formula & space group & system & method & remark & result & experimental value \\
\hline
PbSnSr₂O₆ & I4/m & - & GGA-PBEsol & - & mean electron effective mass 0.27 electron masses & - \\
Li8SiGeO8 & Amm2 & +1% uniaxial strain along [010], other dimensions held & PBE+D3 & - & mean electron effective mass 0.63 electron masses & - \\
SnNbBa₂O₆ & P4/mmm & pressurized to 12 GPa & GGA-PBEsol & - & lattice constant a 5.708 Å; lattice constant c 4.022 Å; density 7.378 g/cm³; mean distance to the nearest neighbour 2.177 Å; mean distance from the Ba site to its 12 nearest neighbours 2.851 Å & - \\
CuCoFe₂ & I4/mmm & - & EAM (force field) & - & transverse speed of sound in a polycrystal 2.208 km/s; elastic Debye temperature 326.0 K & - \\
Ti₃CN₂ & P-3m1 & - & GFN1-xTB (tight binding) & - & elastic constant C44 108.3 GPa & - \\
W3Mo5N8 & P-6m2 & at 10 GPa & r²SCAN & - & lattice constant a 2.822 Å; lattice constant c 22.82 Å; density 12.06 g/cm³; mean distance to the nearest neighbour 2.143 Å; shortest distance from Mo to its first shell of neighbours 2.121 Å; longest distance from Mo to its first shell of neighbours 2.196 Å & - \\
W4SSe7 & Pm & - & GGA-PBE & doubtful: it includes the strain energy of another functional's geometry & formation energy -0.56 eV per atom & - \\
NbZr₂CN₂ & P-3m1 & - & PET-OMat-S (machine-learned potential) & - & lowest optical phonon at the zone centre (negative if imaginary) 129.0 cm⁻¹ & - \\
ZrHfS₄ & C2/m & - & HSE06@PBE & - & calculated smallest direct gap 1.681 eV & - \\
In₄TeS₃ & - & two-dimensional crystal & PW91 & doubtful & electron affinity 3.91 eV & - \\
Ru₂AsS & Pmm2 & pressurized to 15 GPa & LDA & - & lattice constant a 2.813 Å; lattice constant b 3.508 Å; lattice constant c 5.528 Å; density 9.409 g/cm³; mean distance to the nearest neighbour 2.340 Å; shortest distance from Ru to its first shell of neighbours 2.271 Å & - \\
Ba3VIr2O9 & P63/mmc & - & PBE+U & - & largest spin moment on one atom 0.390 μB & - \\
Sn₂In₄Au₃ & P-3m1 & uniaxial strain ∥ [0001]: +2.25%, transverse dimensions constant & r²SCAN+SOC & - & density of states within about 0.2 eV of the Fermi level 0.332 states/eV per atom & - \\
PbSiO₃ & Pm-3m & (111) biaxial strain, ε = +0.8% & GGA-PBE & - & mean electron effective mass 0.27 electron masses & - \\
FeBC & P63mc & - & r²SCAN+rVV10 & - & density of states within about 0.2 eV of the Fermi level 0.171 states/eV per atom; spin polarisation near the Fermi level -48.23 %; largest spin moment on one atom 2.904 μB & - \\
HfVO4 & P21 & spins ferromagnetic & mBJ & - & largest spin moment on one atom 0.901 μB & - \\
Ag4FCl3 & P4/mmm & +1% biaxial strain in the (110) plane & rSCAN & - & hole mass (harmonic mean over directions) 0.679 m_e & - \\
Zr₂YKO₆ & Amm2 & - & MACE-MPA-0+D3(BJ) (machine-learned potential) & without LO-TO splitting & highest zone-center phonon frequency 786 cm⁻¹ & - \\
GaAl₃N₄ & Pm-3m & - & GGA-PBEsol & - & lowest optical phonon at the zone centre (negative if imaginary) 224.6 cm⁻¹ & - \\
Nb₂LiNaO₆ & R3 & (0001) biaxial strain, ε∥ = -3.6%, ε⊥ = 0 & GLLB-SC & doubtful & mean electron effective mass 1.92 electron masses & - \\
SiGe & P3m1 & pressurized to 2 GPa & Tersoff (force field) & - & lowest optical phonon at the zone centre (negative if imaginary) 78.83 cm⁻¹ & - \\
cubic SnNb₃ & - & - & PET-MAD-S 1.6 (machine-learned potential) & - & formation energy -0.22 eV per atom & NbSn0.3333 (alloy, Pm-3n): formation enthalpy -21.59 kJ/mol (298 K, Knudsen effusion mass spectrometry at high temperature) \\
AlYO₃ & R32 & (0001) biaxial strain, ε = -2% & r²SCAN & - & volume 11.1 Å³ per atom & unstrained AlYO3 (P63/mmc): volume 12.34 Å³/atom (diffraction) \\
In2AlAs2Sb & P3m1 & at 2 GPa & GGA-PBEsol & without LO-TO splitting & highest zone-center phonon frequency 352 cm⁻¹ & - \\
HfPN3 & Amm2 & - & AM05 & - & volume 14.2 Å³ per atom & - \\
MoW₂Ge₃Si₃ & Cm & (001) biaxial strain, ε = +1.5% & SevenNet-l3i5 (machine-learned potential) & - & volume 14.8 Å³ per atom & - \\
β-Ti & - & - & GGA-PBEsol & - & density of states within about 0.2 eV of the Fermi level 2.156 states/eV per atom; mean Fermi velocity 3.088 10⁵ m/s; energy relative to the hcp structure 102.5 meV/atom & - \\
CsCl-type RuSi & - & - & PET-OMat-S (machine-learned potential) & - & volume 12.7 Å³ per atom & - \\
VS2 & - & sheet & GGA-PBEsol & - & work function 5.98 eV & - \\
NiMnSb₂ & P-3m1 & - & GGA-PBE & not the ground state & density of states within about 0.2 eV of the Fermi level 0.726 states/eV per atom; spin polarisation near the Fermi level -35.53 %; largest spin moment on one atom 2.963 μB & - \\
VTi₃Si₈ & Amm2 & - & r²SCAN & - & lattice constant a 7.112 Å; lattice constant b 3.497 Å; lattice constant c 13.36 Å; density 4.192 g/cm³; mean distance to the nearest neighbour 2.474 Å; shortest distance from Ti to its first shell of neighbours 2.552 Å & - \\
GaInY₂O₆ & P-6m2 & (0001) biaxial strain, ε = +1% & HSE06@PBE & - & calculated smallest direct gap 4.213 eV & - \\